formula; symmetry; case; method; remark; result; experimental value
TaCs3O8; I-42m, #121; -1.5% equibiaxial strain in (110); HSE06@PBE; -; computed band gap 5.46 eV; -
TaTi2KO6; P4mm, #99; under 15 GPa pressure; r2SCAN meta-GGA; not the ground state; "density of states within about 0.2 eV of the Fermi level 0.148 states/eV per atom; spin polarisation near the Fermi level 66.31 %; largest spin moment on one atom 1.196 μB"; -
ordered BaZr0.5Ti0.5O3; P4/mmm, #123; -3% equibiaxial strain in (110); SevenNet-0+D3(BJ) (machine-learned potential); -; volume 13.5 Å³ per atom; -
AlTlF4; I4/mcm, #140; -; DFT-LDA; doubtful: it includes the strain energy of another functional's geometry; energy of formation -3.13 eV per atom; -
In2FeS4; Fd-3m, #227; under uniaxial strain of +2.4% in the [001] direction; PET-OMat-S (machine-learned potential); -; "energy relative to the unstrained cell 2.292 meV/atom; uniaxial stress, positive in tension 1.407 GPa"; -
TiSSe; -; sheet; PBE+SOC; -; density of states within about 0.2 eV of the Fermi level 0.210 states/eV per atom; -
InGa3Al2N6; Cm; -1.5% biaxial strain in the (010) plane; DFT (PBEsol); -; "energy relative to the unstrained cell 6.065 meV/atom; mean in-plane stress, positive in tension -5.429 GPa"; -
K3PS2Se2; Fmm2, #42; -; DFT-LDA; -; hole mass (harmonic mean over directions) 1.065 m_e; -
Zn2CdO3; I-4m2, #119; -; HSE06@PBE; -; computed band gap 1.73 eV; -
Co6WTa; P-6m2, #187; -; r2SCAN meta-GGA; -; density of states within about 0.2 eV of the Fermi level 0.894 states/eV per atom; -
TaFeSr2O6; P4/mmm, #123; under uniaxial strain of +1.6% in the [100] direction; DFT (PBEsol); doubtful; volume 12.4 Å³ per atom; unstrained TaFeSr2O6 (P21/c): volume 12.57 Å³/atom (diffraction)
Li2InPb; Fm-3m; -; MACE-MPA-0 (machine-learned potential); -; bulk modulus 29 GPa; -
AgLiH2; R-3m, #166; -; DFT-LDA; -; elastic constant C44 33.37 GPa; -
W3TaO8; Pmmm, #47; -1.5% equibiaxial strain in (100); DFT-LDA; -; density of states within about 0.4 eV of the Fermi level 0.409 states/eV per atom; -
V6Cu2CO; P4/mmm; -1.5% biaxial strain in the (001) plane; DFT (PBE); -; "lattice constant a 3.867 Å; lattice constant c 7.922 Å; density 6.460 g/cm³; mean distance to the nearest neighbour 2.102 Å; shortest distance from O to its first shell of neighbours 1.933 Å; longest distance from O to its first shell of neighbours 1.986 Å"; -
Ga3PAsSb; Cm, #8; -; DFT (PBEsol); -; computed smallest direct gap 0.345 eV; -
MgPbSSe; P-6m2, #187; -; DFT-LDA; -; mean electron mass 0.36 electron masses; -
C15 Co2Ta; -; -; DFT (PBE); -; "density of states within about 0.2 eV of the Fermi level 1.417 states/eV per atom; spin polarisation near the Fermi level -23.95 %; largest spin moment on one atom 0.373 μB"; -
rhombohedral Cr2Se3; R-3; +2.4% biaxial strain in the (0001) plane, other dimensions held; DFT (PBE); -; net moment 1.20 μB per atom; -
CoTaB2; Pnma, #62; -; DFT (PBE); -; "lattice constant a 5.956 Å; lattice constant b 3.144 Å; lattice constant c 8.166 Å"; a = 6.007 Å (quoted experiment, on the paper's own axes)
Ca2Rb3Cl7; I4/mmm, #139; +1% equibiaxial strain in (110); PET-MAD-S 1.6 (machine-learned potential); -; volume 32.7 Å³ per atom; -
TaAlSe4; I41md, #109; -; rSCAN; -; density of states within about 0.4 eV of the Fermi level 0.200 states/eV per atom; -
MoTaN2; P-3m1, #164; -; DFT (PBE); without LO-TO splitting; top optical phonon 566 cm⁻¹; -
wurtzite MgTe; -; B4-type starting model; DFT (PBE); -; "lattice constant a 4.607 Å; lattice constant c 7.499 Å; density 3.660 g/cm³; mean distance to the nearest neighbour 2.817 Å; shortest distance from Mg to another atom 2.817 Å"; a = 4.54, c = 7.39 Å (wurtzite, 298 K), density 3.86 g/cm³ (hexagonal)
NbHf3O8; C222; +1.6% uniaxial strain along [100]; DFT (PBEsol); -; volume 13.6 Å³ per atom; -
NdFeSi; P4/nmm; -1.5% biaxial strain in the (001) plane; DFT (PBE); -; volume 18.6 Å³ per atom; -
ReMo3S5Se3; P3m1, #156; under uniaxial strain of +2.4% in the [11-20] direction; GFN1-xTB (tight binding); doubtful: it relaxed to a cell whose proportions differ from the given one's by over 8%; "density of states within about 0.4 eV of the Fermi level 0.291 states/eV per atom; energy relative to the unstrained cell 3.127 meV/atom; uniaxial stress, positive in tension 2.345 GPa"; -
Ru7Nb5TaTi; Amm2, #38; -; PET-MAD-S 1.6 (machine-learned potential); -; energy of formation -0.36 eV per atom; -
TiTaAl2; Amm2; +2% biaxial strain in the (010) plane; DFT (PBEsol); -; volume 16.6 Å³ per atom; -
BiPtLu; P42/mmc, #131; -; PET-OMAD-S (machine-learned potential); -; energy relative to the F-43m order 260.7 meV/atom; -
Nb3Al3C4; P-3m1, #164; under 5 GPa pressure; DFT (PBEsol); -; volume 12.2 Å³ per atom; -
alpha-Zr; P63/mmc; -; DFT (PBEsol); -; volume 22.4 Å³ per atom; volume 23.28 Å³/atom (diffraction)